Calculated properties

Crystal	Symmetry	System	experimental value	Functional	Result
GaNO4	I-4, #82	-	-	SevenNet-l3i5+D3(BJ) (machine-learned potential)	single-crystal elastic constant C44 26.02 GPa
AuCuSn2	R3, #146	(0001) plane strained biaxially by +2%, remaining dimensions unchanged	-	GGA-PBE	density of states within about 0.4 eV of the Fermi energy 0.395 states/eV per atom; E(ε) − E(0) 8.174 meV atom⁻¹; average in-plane normal stress (+ tensile, − compressive) 3.053 GPa
YScGaN3	P3m1	-	-	GGA-PBEsol	enthalpy of formation -1.27 eV/atom
NiSi	P2_13, #198	fixed RuSi cell	unstrained NiSi (P213): bulk modulus = 161 GPa (powder, diamond anvil cell XRD at room temperature)	GGA-PBE	bulk modulus B0 30 GPa
cubic BaZrO3	-	P = 3 GPa	-	GGA-PBEsol	CBM effective mass 0.45 m₀
Hf4TiCN4	R3m, #160	ε_biax = -1.5% in the (0001) plane	-	GGA-PBEsol	density of states within about 0.2 eV of the Fermi energy 0.302 states/eV per atom; E(ε) − E(0) 8.359 meV atom⁻¹; average in-plane normal stress (+ tensile, − compressive) -7.961 GPa
Pb3Zr2HfO9	Amm2	-	-	GGA-PBE	orientationally averaged effective hole mass (harmonic average) 0.616 m₀
HfSiN2O	Cc, #9	-	-	MACE-MPA-0 (machine-learned potential)	average volume per atom 15.2 A^3/atom
Ga2Al2AsSb3	Pm, #6	-	-	GGA-PBEsol	average volume per atom 27.4 A^3/atom
Al2GeSiO7	Cm, #8	ε_biax = -2.25% in the (001) plane	-	rigid-ion Morse (force field)	average volume per atom 10.0 A^3/atom
ZrMoN2	P-3m1, #164	ε_biax = -3% in the (0001) plane	-	PET-OMAD-S (machine-learned potential)	E(ε) − E(0) 32.53 meV atom⁻¹; average in-plane normal stress (+ tensile, − compressive) -17.24 GPa
Hg3Zn5S8	P3m1, #156	ε_biax = +2% in the (0001) plane	-	MACE-MPA-0 (machine-learned potential)	E(ε) − E(0) 6.011 meV atom⁻¹; average in-plane normal stress (+ tensile, − compressive) 2.070 GPa
ScCoSi	Pnma, #62	-	-	GGA-PBE	average volume per atom 14.6 A^3/atom
LuNbO4	P-4m2, #115	P = 10 GPa	-	GGA-PBEsol	cell parameter a 3.483 Å; density 8.878 g/cm³; mean NN distance 2.052 Å; d_min(Nb–first shell) 1.999 Å; distance from Nb to its farthest first-shell neighbor 1.999 Å; (V − V0)/V0 -4.617 %
O3-KCrS2	-	FM ordering	KCrS2 (R-3m): ordered moment = 3.04 μB (for Cr, powder neutron diffraction)	PBEsol+U	largest local magnetic moment (spin contribution) 3.130 Bohr magnetons
ScSbSeTe2	-	two-dimensional (2D) nanosheet	-	GGA-PBEsol	mean NN distance 2.866 Å; out-of-plane distance between the outermost atoms 6.825 Å; cell parameter a 4.060 Å; average distance from the Sc site to its 6 nearest neighbors 2.832 Å